First-principles data

| Compound | Space group | Theory | Average volume per atom [Å^3/atom] | experimental value |
|---|---|---|---|---|
| Cd₄MgHg₃S₄Se₄ | P3m1 | PET-OMat-S (machine-learned potential) | 28 | - |
| CdMg₂ZnS₃Se | Cm | r²SCAN+rVV10 | 23 | - |
| RuNi | R3̄m | PBE | 12 | - |
| PbBr₂ | Cmce | rev-vdW-DF2 | 36 | PbBr2 (Pnma): volume 30.34 Å³/atom (diffraction) |
| HfZrC₂ | P4/mmm | PBEsol | 12 | - |
| TaTiO4 | Cmmm | PET-OMat-S (machine-learned potential) | 11 | - |
| monoclinic Ga₂O₃ | - | SevenNet-0 (machine-learned potential) | 11 | volume 10.44 Å³/atom (273 K, diffraction) |
| Ta₂Mo₂O₁₁ | R3̄m | PBE+D3(BJ) | 16 | - |
| Al₅PAs₃Sb | Cm | r2SCAN | 24 | - |
| GeSc2SeS3 | Imm2 | PBEsol | 21 | - |
| MgFeB₄ | P6/mmm | PBE | 9 | - |
| YScGaN3 | Imm2 | MACE-MPA-0 (machine-learned potential) | 12 | - |
| Ti₄SnGeO₁₂ | C222 | PBEsol | 20 | - |
| Nb2V2CN3 | Imm2 | MACE-MPA-0 (machine-learned potential) | 10 | - |
| AlBN2 | Amm2 | rVV10 | 11 | - |
| HfZrSn2S8 | C2/m | r2SCAN | 24 | - |